First-principles data

When triclinic C3H5NTe2 (space group P-1) (at 2 GPa) is calculated with PBEsol0, the calculated smallest valence-to-conduction band gap at the same k-point is 3.400 eV. When monoclinic CdClI (space group P21/m) (uniaxial [001] strain of +2.4%) is calculated with HSE06+D3, the unit cell dimension a is 6.822 Å, the b lattice parameter is 4.082 Å, the cell length c is 7.121 Å, the mass density is 4.629 g/cc, the mean NN distance is 2.779 Å and the minimum first-shell distance around Cd is 2.687 Å. We ran MACE-MPA-0 (machine-learned potential) on rhombohedral Ag2FeSe2O6 (space group R-3m) (remark: not the ground state) and found that its lowest optical phonon frequency at Γ (imaginary shown as negative) is -112.4 cm^-1. We ran r²SCAN on monoclinic CoNi7Si2Ge2 (space group Pm) (under biaxial strain of -1% in the (010) plane) and found that its volume per atom is 11.0 Å3/atom. We ran mTASK on MgTe (space group R-3m) and found that its calculated band gap Eg is 3.94 eV. Experimentally, MgTe (F-43m) has a band gap of 3.6 eV. We ran r²SCAN on cubic La3Cu3Sb4 (space group I-43d) (+1.5% equibiaxial strain in (110), other strain components zero) and found that its strong-absorption onset (α = 10 μm⁻¹) is 1.280 eV, its reflectivity at 589 nm is 50.27 %, its refractive index at a wavelength of 589 nm is 4.376, its Im(ñ) at 589 nm is 2.509, its refractive index at a wavelength of 193 nm is 1.225 and its Im(ñ) at 193 nm is 2.117. We ran PBEsol on triclinic Li2Ba7Sn2P12O40 (space group P-1) (remark: without LO-TO splitting) and found that its highest-frequency Γ mode without LO–TO splitting is 1222 cm^-1. We ran vdW-DF-cx on tetragonal Ag5Cu3 (space group I4mm) and found that its D(E) averaged from about 0.2 eV below to about 0.2 eV above EF is 0.259 states/eV per atom. When orthorhombic uranium diarsenide (UAs2) (space group Pnma) is calculated with r2SCAN+SOC, the calculated band gap Eg is 0.00 eV. Experiment gives UAs2 (P4/nmm) a band gap of 0 eV (a metal, no gap). We ran r²SCAN on Sr3RuO6 (space group C2/m) (-1.5% uniaxial strain along [100], other dimensions held) and found that its D(E) averaged from about 0.2 eV below to about 0.2 eV above EF is 0.429 states/eV per atom, its spin polarisation near the Fermi level is 100 %, its largest local spin magnetic moment μ_spin is 1.437 Bohr magnetons, its strain energy Es is 2.224 meV per atom and its axial stress under uniaxial loading (tensile positive) is -3.016 GPa. We ran rVV10 on monoclinic MgMn2Cl6 (space group C2/m) (remark: not the ground state) and found that its volume per atom is 22.7 Å3/atom. When orthorhombic InAl3PAs3 (space group Pmm2) (uniaxial strain ∥ [001]: -2.4%, transverse dimensions constant) is calculated with HSE06, the calculated smallest valence-to-conduction band gap at the same k-point is 1.945 eV, the strain energy Es is 4.794 meV per atom and the axial stress under uniaxial loading (tensile positive) is -2.722 GPa.